With r2SCAN, we obtain for Sn3SiGe4 (space group Cm) (-3% uniaxial strain along [001]) a volume of 26.6 Å³/atom.
With PBEsol, we obtain for tetragonal CoFeLaP2 (space group I-4m2) a density of 6.838 g/cm³, a mean distance to the nearest neighbour of 2.363 Å, a lattice constant a of 3.706 Å, a lattice constant c of 11.16 Å and a mean distance from the La site to its 20 nearest neighbours of 3.317 Å.
With PET-MAD-S 1.6 (machine-learned potential), we obtain for tetragonal Ag2MgCa3 (space group P4/mmm) an energy of formation of -0.22 eV/atom.
With BEEF-vdW, we obtain for B27 HfB a volume of 13.0 Å³/atom.
Calculations on tetragonal CdCuAgSiSe4 (space group I-4) (+3.6% uniaxial strain along [110], other dimensions held) with DD-r2SCANH yield a calculated band gap of 1.24 eV.
Calculations on rhombohedral Pb4Ge3Sn (space group R3m) with HSE06 yield a density of states within about 0.2 eV of the Fermi level of 0.138 states/eV per atom.
Calculations on orthorhombic HgCa2F6 (space group Immm) with LDA yield an elastic Debye temperature of 376.3 K.
With PET-OMat-S (machine-learned potential), we obtain for rhombohedral C3GeSi6 (space group R3m) (remark: without LO-TO splitting) a top optical phonon of 773 cm-1.
With r2SCAN, we obtain for Al2AsSb (space group Pmn21) (at 3 GPa) (remark: without LO-TO splitting) a top optical phonon of 377 cm-1.
With MACE-MPA-0 (machine-learned potential), we obtain for trigonal TaZrLaO6 (space group P-31c) a lowest optical phonon at the zone centre (negative if imaginary) of 63.00 cm⁻¹.
With PET-OMAD-S (machine-learned potential), we obtain for PbSiP2 (space group I-42d) an energy of formation of -0.01 eV/atom.
With PBEsol, we obtain for orthorhombic AgPt2Ir (space group Pmmm) a bulk modulus of 251 GPa.
With PBEsol, we obtain for rhombohedral Mg2Be2Se3Te (space group R3m) (-2% uniaxial strain along [1-100]) (remark: doubtful) a mean electronic relative permittivity of 5.969 and a long-wavelength refractive index (mean over directions) of 2.443.
Calculations on ScInGaN3 (space group P3m1) (at 12 GPa) with HSE06 yield a calculated band gap of 2.93 eV.
Calculations on cubic TaRbF6 (space group Fm-3m) (-1% uniaxial strain along [001]) with WC yield a volume of 25.4 Å³/atom.
With PET-OMAD-S (machine-learned potential), we obtain for rhombohedral GaBiF6 (space group R-3) (-0.5% biaxial strain in the (11-20) plane) a volume of 15.5 Å³/atom.
Calculations on tetragonal MnFr2I4Cl2 (space group I4/mmm) with r2SCAN yield a highest zone-centre vibration of the computed cell of 345.9 cm⁻¹ and a largest spin moment on one atom of 3.475 μB.
Calculations on orthorhombic BAl2N3 (space group Imm2) with AFQMC yield a cohesive energy of 5.901 eV/atom.
Calculations on trigonal AlGa2As3 (space group P-3m1) (on the lattice of In2AlAs3) with PBEsol yield a resistivity times mean free path, ρλ (along c) of 9.261 10⁻¹⁶ Ω m².
Calculations on tetragonal Ru2Nd2GeSi (space group P4mm) (at 4 GPa) with HSEsol yield a volume of 19.4 Å³/atom.
With HSE06, we obtain for monoclinic Pb2CaBr2Cl4 (space group Cm) a calculated band gap of 4.43 eV.
Calculations on cubic Ge6SiO8 (space group F-43m) with r2SCAN yield a median energy of the optical transitions of 6.721 eV.
Calculations on Ti2AlN (space group P63/mmc) (+2% uniaxial strain along [1-100]) with HISS yield a density of states within about 0.2 eV of the Fermi level of 0.337 states/eV per atom, an energy relative to the unstrained cell of 5.438 meV/atom and a uniaxial stress, positive in tension of 6.651 GPa.
Calculations on AgF (space group P63/mmc) (+1.2% biaxial strain in the (0001) plane) with LDA (remark: doubtful: it relaxed to a cell whose proportions differ from the given one's by over 8%) yield a volume of 12.9 Å³/atom. In the lab, unstrained AgF (Fm-3m) shows a volume of 14.89 Å³/atom (diffraction).